First-principles data

crystal; symmetry; case; method; remark; highest-frequency Γ mode without LO–TO splitting [cm⁻¹]; measured
Ag2GeS3; Cc; -; HSE06; without LO-TO splitting; 425; -
In3Sc2Os; P4/mmm; -; SevenNet-0 (machine-learned potential); without LO-TO splitting; 236; -
tetragonal barium tungsten oxide; -; relaxed from I41/a; r2SCAN; without LO-TO splitting; 934; highest zone-centre phonon 926 cm⁻¹ (scheelite, single crystal, 300 K, Raman scattering)
ordered Sc0.8In0.2N; I4/m; -; PET-OMAD-S (machine-learned potential); without LO-TO splitting; 550; -
ScPtAg; I4mm; -; PET-OMat-S (machine-learned potential); without LO-TO splitting; 224; -
RuCo2Ni2; R-3m; -0.8% (0001) biaxial strain; MACE-MPA-0 (machine-learned potential); without LO-TO splitting; 249; -
Y3GaAlN5; I4mm; -; HSE06; without LO-TO splitting; 717; -
ZrTe (zirconium monotelluride); Pnma; constrained to the TiTe lattice; r2SCAN; without LO-TO splitting; 268; -